Computed values

crystal & space group & system & functional & calculated band-gap energy [eV] & measured \\
\hline
Zn5C2Te & P-62m & -3% biaxial strain in the (0001) plane & DFT-r2SCAN & 0.3 & - \\
epsilon-Au$_3$In & - & - & LAK & 0.0 & - \\
trigonal In$_3$Ga$_5$N$_8$ & P3m1 & - & DFT (LDA) & 0.2 & - \\
rhombohedral Co$_2$PdNi$_4$ & R-3m & +2.4% isotropic strain within the (0001) plane & DFT-PBE & 0.0 & - \\
tetragonal CdZnS$_2$ & P-4m2 & at 4.5 gigapascals & DFT-PBE & 1.6 & - \\
hexagonal Ca$_3$Ag$_3$PAs$_2$ & P-6 & +2.4% isotropic strain within the (0001) plane & r2SCAN+D3(BJ)-ATM & 0.0 & - \\
trigonal GaAlN$_2$ & P3m1 & - & DFT (LDA) & 2.7 & - \\
HfGeO4 & R-3m & on the lattice of HfZrO4 & WC & 0.9 & - \\
tetragonal GeZrSi$_2$O$_8$ & I-4 & - & DFT-PBE & 2.2 & - \\
TiPbCSn & P3m1 & at 4 GPa & DFT-PBEsol & 0.0 & - \\
monoclinic PbZn$_3$Se$_2$Te$_2$ & Cm & +2.4% isotropic strain within the (010) plane & HSE06@PBE & 1.5 & - \\
hexagonal Ti$_2$SiSn & P-6m2 & - & DFT-r2SCAN & 0.0 & - \\
HfZrNbN3 & P-3m1 & +3% biaxial strain in the (0001) plane, other dimensions held & DFT-PBEsol & 0.0 & - \\
InGaS2 & P-6m2 & - & GW (G0W0@PBE) & 1.9 & - \\
hexagonal LaH$_2$F & P6/mmm & under uniaxial strain of -3% in the [11-20] direction & DFT-r2SCAN & 2.8 & - \\
monoclinic W$_3$MoS$_4$Se$_4$ & Pm & under uniaxial strain of +1.5% in the [010] direction, other dimensions fixed & GFN1-xTB (tight binding) & 1.3 & - \\
hexagonal Ag$_4$In & P-6m2 & biaxially strained by +3.6% in the (0001) plane, cell otherwise fixed & DFT-r2SCAN & 0.0 & - \\
hexagonal HfSiC$_2$ & P6$_3$mc & at 5 gigapascals & DFT (LDA) & 1.0 & - \\
tetragonal calcium chromate & I4$_1$/amd & -0.75% isotropic strain within the (001) plane & revPBE & 2.3 & - \\
orthorhombic VAsBr & Cmmm & - & DFT-PBEsol & 0.0 & - \\
SnGeSb$_4$Te$_8$ & - & freestanding sheet, biaxially strained in plane by +2% & DFT-HSE06 & 0.6 & - \\
tetragonal HfSi$_2$N$_4$ & I-42d & - & DFT-PBEsol & 2.9 & - \\
trigonal Cd$_2$ZnSe$_3$ & P3m1 & -1.5% isotropic strain within the (11-20) plane & DFT-PBEsol & 0.6 & unstrained Cd2ZnSe3 (alloy, P63mc): band gap = 1.99 eV (295 K, photoluminescence) \\
trigonal Pd$_2$CoAl & P3m1 & at 2.5 gigapascals & DFT-PBEsol & 0.0 & - \\
monoclinic zirconium dioxide & P2$_1$/c & - & GW (G0W0@PBEsol) & 5.2 & band gap = 5.83 eV (monoclinic, direct) \\
monoclinic In$_7$P$_5$As$_2$ & C2 & ordering with C2 symmetry, 43% of pairs unlike & HSEsol & 1.0 & - \\
SnPb2Sb2Te6 & R3m & - & rev-vdW-DF2 & 0.0 & - \\
monoclinic YAl$_3$O$_6$ & C2/m & -2.4% isotropic strain within the (001) plane & DFT-r2SCAN & 5.6 & - \\
orthorhombic WMo$_3$S$_8$ & Pmm2 & - & DFT (LDA) & 0.7 & - \\
HfSn$_2$SSe$_5$ & - & freestanding sheet, -0.5% uniaxial strain along the shortest lattice vector & HSE06@PBE & 0.9 & - \\
MgZn2O3 & Cmc21 & Cmc21 order with 44% unlike pairs & PBE0@PBE & 3.9 & MgZn2O3 (alloy, P63mc): band gap = 3.99 eV (film, optical transmission) \\
tetragonal InGaN$_2$ & P-4m2 & - & WC & 0.3 & In0.5Ga0.5N (alloy, wurtzite, P63mc): band gap = 1.75 eV (film, 295 K, optical absorption) \\